Task: estimate the HSE06@PBE result for hexagonal MgZnO$_2$ (P$\bar{6}$m2) (-1% biaxial strain in the (0001) plane).
Answer: computed band-gap energy 3.10 eV
Experiment gives MgZnO2 (alloy, P63mc) a band gap of 4.5 eV (film).

Task: estimate the SCAN result for sodium chloride (NaCl).
Answer: computed band-gap energy 6.06 eV
Experimentally, it has a band gap of 8.5 eV (NaCl structure, approximate value).

Task: estimate the DFT (r2SCAN) result for α-germanium telluride (-2% biaxial strain in the (0001) plane).
Answer: computed band-gap energy 0.40 eV
Experimentally, unstrained GeTe (R3m) has an optical gap of 0.5 eV.

Q: What does GW (G₀W₀@PBE) give for cristobalite-type boron arsenate (I$\bar{4}$)?
A: The computed band-gap energy is 7.68 eV.